trigonal MgGe2SnS5 (space group #156) was studied in DFT (LDA), where its cell volume per atom equals 19 Å³ per atom.
rhombohedral ordered NiGe0.25Si0.75 (space group #146) ((0001)-plane biaxial strain: +1%) was studied in PET-OMat-S (machine-learned potential), where its cell volume per atom equals 12 Å³ per atom.
rhombohedral ordered InP0.25As0.75 (space group #160) was studied in MACE-MPA-0 (machine-learned potential), where its cell volume per atom equals 29 Å³ per atom.
Within SevenNet-l3i5 (machine-learned potential), rhombohedral BaTiO3 (space group R3m) (-1.2% uniaxial strain along [1-100]) is found to have a cell volume per atom of 14 Å³ per atom. Experimentally, unstrained BaTiO3 (R3m) has a volume of 12.83 Å³/atom (diffraction).
tetragonal tungsten diarsenide (WAs2) (space group #139) was studied in PET-OMAD-S (machine-learned potential), where its cell volume per atom equals 18 Å³ per atom.
orthorhombic Cd2SnSe2Te (space group #44) was studied in DFT-PBEsol, where its cell volume per atom equals 25 Å³ per atom.
hexagonal ZrRuC (space group #189) ((11-20)-plane biaxial strain: +2.4%) was studied in PET-OMat-S (machine-learned potential), where its cell volume per atom equals 13 Å³ per atom.
rhombohedral ScGaAl2O6 (space group #146) was studied in DFT-PBE, where its cell volume per atom equals 10 Å³ per atom.
Within PBE+D3(BJ), trigonal Te (space group P3121) is found to have a cell volume per atom of 32 Å³ per atom. In the lab, Te (P3121) shows a volume of 34.00 Å³/atom (diffraction).
Within DFT-PBE, tetragonal Ti2PN (space group #123) (at a pressure of 6 GPa) is found to have a cell volume per atom of 12 Å³ per atom.
Within PBE+D3(BJ), rhombohedral ordered Cd0.5Hg0.5S (space group #160) is found to have a cell volume per atom of 26 Å³ per atom.
Within DFT-PBEsol, tetragonal KLiSe (space group #129) (uniaxial strain ε = -0.8% along [100]) is found to have a cell volume per atom of 24 Å³ per atom. Experiment gives unstrained KLiSe (P4/nmm) a volume of 24.62 Å³/atom (diffraction).
Sn2S3Se (space group P3m1) was studied in r2SCAN+D3(BJ), where its cell volume per atom equals 24 Å³ per atom.
Within DFT-PBE, tetragonal GeBi2S2Te2 (space group #119) (at a pressure of 8 GPa) is found to have a cell volume per atom of 25 Å³ per atom.
Within DFT (LDA), K2SeBr6 (space group Fm-3m) (+1% uniaxial strain along [110]) is found to have a cell volume per atom of 29 Å³ per atom. When unstrained K2SeBr6 (Fm-3m) is measured, the volume is 30.91 Å³/atom (diffraction).
monoclinic ruthenium tetroxide (RuO4) (space group #15) (at a pressure of 2 GPa) was studied in r2SCAN+rVV10, where its cell volume per atom equals 13 Å³ per atom.